First-principles data

When KVF<sub>5</sub> (space group Pmc2<sub>1</sub>, No. 26) is calculated with PBE+U, the lattice constant a is 5.729 Å, the lattice constant b is 7.691 Å and the lattice constant c is 10.10 Å.
When a sheet of BiTeI (+1% biaxial strain in its plane) is calculated with DFT-PBEsol, the computed smallest direct gap is 1.860 eV.
When Zr<sub>5</sub>AgSn<sub>3</sub> (space group P6<sub>3</sub>/mcm, No. 193) is calculated with SevenNet-l3i5 (machine-learned potential), the energy of formation is -0.49 eV per atom.
We ran DFT (LDA) on Sr<sub>2</sub>TiHfO<sub>6</sub> (space group P4mm, No. 99) and found that its volume is 12.5 Å³ per atom.
When TiZrSe<sub>2</sub>Te<sub>2</sub> (space group Pm, No. 6) (in the TiPtSe<sub>2</sub>Te<sub>2</sub> lattice) is calculated with optB88-vdW (remark: doubtful), the density of states within about 0.2 eV of the Fermi level is 0.306 states/eV per atom.
When CoZnAl (space group F-43m, No. 216) is calculated with DFT-PBE, the lowest optical phonon at the zone centre (negative if imaginary) is 225.1 cm⁻¹.
When Li<sub>2</sub>IrGa (space group F-43m, No. 216) is calculated with DFT-PBE, the density of states within about 0.2 eV of the Fermi level is 0.290 states/eV per atom and the mean Fermi velocity is 8.270 10⁵ m/s.
We ran DFT-PBEsol on Re2S3Se (space group P3m1) and found that its density of states within about 0.2 eV of the Fermi level is 0.738 states/eV per atom.
When GaAl6As7 (space group R3m) is calculated with DFT-PBEsol, the mean electron mass is 0.09 electron masses.
When wurtzite cadmium(II) sulfide (-1.2% (0001) biaxial strain) is calculated with DFT (LDA), the energy relative to the unstrained cell is 2.327 meV/atom and the mean in-plane stress, positive in tension is -1.262 GPa.
We ran SevenNet-0 (machine-learned potential) on KCuMnN2 (space group P-4m2) and found that its bulk modulus is 65 GPa.
When CoPt (space group Pm-3m) is calculated with EAM (force field) (remark: doubtful: the cell is unstable against strain in DFT), the shear modulus (Hill average) is 40.97 GPa, the Young's modulus (Hill average) is 116.1 GPa and the Poisson's ratio (Hill average) is 0.417. Experiment gives CoPt (phase not stated) a Young's modulus of 196.13 GPa (tempered after quenching, partly ordered).
When Ti4O5 (space group I4/m) (at 12 GPa) is calculated with PW91, the volume is 9.7 Å³ per atom.
We ran PET-OMat-S (machine-learned potential) on CdZnSSe (space group P3m1, No. 156) (remark: without LO-TO splitting) and found that its top optical phonon is 261 cm⁻¹.
When MnCo<sub>3</sub> (space group R-3m, No. 166) (-1.5% (0001) biaxial strain) is calculated with revPBE, the net moment is 2.00 μB per atom. Measurements on unstrained Co0.75Mn0.25 (alloy, Fm-3m) find a saturation moment per atom of 0.5 μB (magnetisation).
We ran DFT-r2SCAN on YInN2 (space group P3m1) and found that its volume is 16.8 Å³ per atom.